Calculated properties

Formula	Symmetry	System	Theory	Remark	Highest optical phonon frequency at Γ [cm^-1]	measured
hexagonal diamond Si	P63/mmc	-0.75% biaxial strain in the (0001) plane	DFT (r2SCAN)	without LO-TO splitting	521	unstrained Si (4-layer polytype, P63/mmc): highest zone-centre phonon = 516 cm⁻¹ (powder, Raman at room temperature)